Within r2SCAN+D3(BJ), BiSbSeTe2 (P2/m) is found to have a lowest optical phonon at the zone centre (negative if imaginary) of 40.21 cm⁻¹. Pb5Ge3Si2 (R3m) was studied in mBEEF, where its density of states within about 0.2 eV of the Fermi level equals 0.380 states/eV per atom. Within PET-OMAD-S (machine-learned potential), CdAlAsS (R3m) (remark: without LO-TO splitting) is found to have a highest zone-center phonon frequency of 408 cm⁻¹. Within DFT (r2SCAN), cubic In2Ge2O7 is found to have a formation energy of -1.84 eV per atom. PdGe2TeS4Se (P1) was studied in r2SCAN+D3(BJ), where its density equals 5.062 g/cm³, its mean distance to the nearest neighbour equals 2.413 Å, its lattice constant a equals 6.085 Å, its lattice constant b equals 6.087 Å, its lattice constant c equals 6.907 Å and its mean distance from the Ge site to its 6 nearest neighbours equals 2.486 Å. Within DFT (PBEsol), CaPdF6 (Fm-3m) (+3% biaxial strain in the (111) plane) (remark: without LO-TO splitting) is found to have a highest zone-center phonon frequency of 612 cm⁻¹. Within BEEF-vdW, HfSe (P4/nmm) is found to have a density of states within about 0.4 eV of the Fermi level of 0.558 states/eV per atom. ordered Hg0.4Zn0.6S0.4Te0.6 (R3m) (+1% (10-10) biaxial strain) was studied in SG4, where its volume equals 27.0 Å³ per atom. TlP (I4/m) (at 1 GPa) was studied in DFT (r2SCAN), where its calculated band gap equals 0.00 eV. Within hybrid DFT (HSE06), YTeH (P-6m2) is found to have a calculated band gap of 2.27 eV. Within DFT-LDA, ScIn2Al (I-4m2) is found to have a volume of 20.1 Å³ per atom. Experimentally, MgSiO3 (enstatite, Pbca) at ambient pressure has a thermal conductivity of 4.47 W/(m K) (293 K). MgSiO3 (R32) (external pressure of 4 GPa) was studied in DFT (PBEsol), where its lowest optical phonon at the zone centre (negative if imaginary) equals 228.0 cm⁻¹, its mean lattice thermal conductivity at 300 K equals 19.94 W/(m K), its lattice thermal conductivity across the c axis at 300 K equals 17.86 W/(m K), its lattice thermal conductivity along the c axis at 300 K equals 24.09 W/(m K) and its mean lattice thermal conductivity at 300 K with a single isotope of each element equals 20.19 W/(m K). NaPbSb (P4/nmm) was studied in DFT (PBEsol), where its formation energy equals -0.13 eV per atom. Within PET-OMAD-S (machine-learned potential), LaRhTe (F-43m) is found to have a volume of 24.7 Å³ per atom. Within DFT (PBEsol), BaRu2Sn (R-3m) is found to have a longitudinal speed of sound in a polycrystal of 3.980 km/s, a transverse speed of sound in a polycrystal of 1.921 km/s and an elastic Debye temperature of 217.6 K. Within SCAN, ScTiCu4In2 (P4/mmm) is found to have a formation energy of -0.31 eV per atom. ordered AgAlSe1.5Te0.5 (C2) was studied in PET-OMAD-S (machine-learned potential), where its volume equals 25.5 Å³ per atom. Within DFT (PBEsol), In2Al3N2Sb3 (R3m) is found to have a density of states within about 0.2 eV of the Fermi level of 0.300 states/eV per atom. Sn2Ge7Si3 (P3m1) (shear strain of +1.5% between the [1-100] and [11-20] directions) was studied in PET-OMat-S (machine-learned potential), where its energy relative to the unstrained cell equals 0.577 meV/atom and its shear stress equals 0.519 GPa. Within GFN1-xTB (tight binding), HfPt8 (I4/mmm) is found to have a lowest optical phonon at the zone centre (negative if imaginary) of 61.28 cm⁻¹. Within hybrid DFT (HSE06), Ti3Mo3Ge2Si (P-62m) (uniaxial strain ε = -2% along [0001]) is found to have a calculated band gap of 0.00 eV. Ga4BAs5 (R3m) was studied in r2SCAN+rVV10, where its formation energy equals -0.25 eV per atom. Within PET-OMAD-S (machine-learned potential), NaLuO2 (P63/mmc) is found to have a lowest optical phonon at the zone centre (negative if imaginary) of 49.85 cm⁻¹. Within hybrid DFT (HSE06), TiSiC2 (P6_3mc) is found to have a calculated smallest direct gap of 1.712 eV. HgSb2 (I4122) was studied in TM, where its volume equals 30.8 Å³ per atom. Within DFT (r2SCAN), HfW (P2_1/m) is found to have a resistivity at 300 K of 30.3 μΩ cm. Within DFT (r2SCAN), SnCd2SSe2 (P3m1) is found to have a lowest optical phonon at the zone centre (negative if imaginary) of 45.84 cm⁻¹. Experiment gives Sn (diamond cubic (alpha-Sn), Fd-3m) a highest zone-centre phonon of 198 cm⁻¹ (film, 300 K, Raman spectroscopy). Within DFT (PBEsol), alpha-Sn (Fd-3m) (remark: without LO-TO splitting) is found to have a highest zone-center phonon frequency of 182 cm⁻¹. Within TM, ordered Rb0.5Cs0.5InSe2 (P-6m2) is found to have a formation energy of -0.90 eV per atom. Within MACE-MPA-0 (machine-learned potential), TaNb6Au (Pm-3) is found to have a shear modulus (Hill average) of 58.94 GPa, a Young's modulus (Hill average) of 158.3 GPa, an elastic constant C11 of 266.9 GPa, an elastic constant C12 of 118.2 GPa, an elastic constant C44 of 50.43 GPa and a Poisson's ratio (Hill average) of 0.343. Within HISS, ScTiZn (P4/nmm) is found to have a density of states within about 0.2 eV of the Fermi level of 0.318 states/eV per atom. Mg4Hg2Se4TeS (Cm) was studied in DFT (PBEsol), where its bulk modulus equals 46 GPa.